First-principles data

formula	space group	case	functional	remark	result	experiment
rhombohedral AgBiSe2	R-3m	-	r²SCAN	-	cell volume per atom 24.8 Å^3/atom	volume 24.77 Å³/atom (diffraction)
Pd4AuCuSn2	Pmmm, orthorhombic	-	SOGGA11	-	near-Fermi-level density of states (DOS, window half-width ≈ 0.2 eV) 0.599 states/eV per atom	-
Ba2In7Sn	P-4m2, tetragonal	-	r²SCAN	-	mean NN distance 3.096 Å; lattice parameter a 5.081 Å; unit-cell parameter c 11.87 Å; average distance from the In site to its first coordination shell 2.959 Å	-
C6H6BrNO	P21, monoclinic	-	rVV10	-	lattice parameter b 8.882 Å; unit-cell parameter c 9.072 Å; D_calc 1.993 g/cm³; mean NN distance 1.190 Å; lattice parameter β (conventional cell) 91.17 deg	-
MgZrCoRh	P-42m, tetragonal	with the lattice vectors of MgZrRuRh	LDA	-	near-Fermi-level density of states (DOS, window half-width ≈ 0.4 eV) 0.483 states/eV per atom	-
Mg2SnSiN4	Ama2	-	PET-OMat-S (machine-learned potential)	-	bulk modulus B 136 GPa	-
molybdenum iron boride (Mo2FeB2)	P4/mbm, tetragonal	-	r2SCAN+rVV10	-	cell volume per atom 10.4 Å^3/atom	volume 10.60 Å³/atom (diffraction)
Ta3TiC2Ge2	P3m1, trigonal	-	PBEsol	without LO-TO splitting	highest phonon wavenumber at q = 0 (without LO–TO splitting) 678 cm^-1	-
TiMoP2	P63/mmc, hexagonal	-	PBEsol	-	cell volume per atom 14.4 Å^3/atom	-
Pd6AlBi	Amm2, orthorhombic	-	HSE06	-	near-Fermi-level density of states (DOS, window half-width ≈ 0.4 eV) 0.246 states/eV per atom	-
VNi2Al	P4/mmm, tetragonal	(001) biaxial strain, ε = -1%	r²SCAN	-	lattice parameter a 2.623 Å; unit-cell parameter c 6.767 Å; D_calc 6.965 g/cm³; mean NN distance 2.487 Å; shortest bond length from Al to its first coordination sphere 2.462 Å; maximum distance from Al to its first-shell neighbors 2.623 Å	-
Ti8Fe6IrPt	I4/mmm, tetragonal	-	r²SCAN	-	near-Fermi-level density of states (DOS, window half-width ≈ 0.4 eV) 0.705 states/eV per atom	-